DFT results

Calculations on RuSb4 (No. 20) with DFT (PBEsol) yield a volume of 25.0 Å³/atom.
Calculations on Sr2Ni6Sn (No. 12) (uniaxial [100] strain of +1%) with HSE03 yield a volume of 16.9 Å³/atom.
Calculations on cubic Laves phase ZrCo2 with HSE12 yield a volume of 13.2 Å³/atom. When it is measured, the volume is 13.89 Å³/atom (diffraction).
With SevenNet-0+D3(BJ) (machine-learned potential), we obtain for WMoSe4 (Amm2) a volume of 20.1 Å³/atom.
With r2SCAN+D3(BJ), we obtain for HfZrVTe6 (R3) a volume of 28.8 Å³/atom.
Calculations on Sc2Cu6Ge (No. 12) with DFT (PBEsol) yield a volume of 14.2 Å³/atom.
With r2SCAN meta-GGA, we obtain for Al6NP4As (No. 156) (at 6 GPa) a volume of 18.0 Å³/atom.
Calculations on Ge2Si5C (No. 156) with DFT (PBEsol) yield a volume of 18.0 Å³/atom.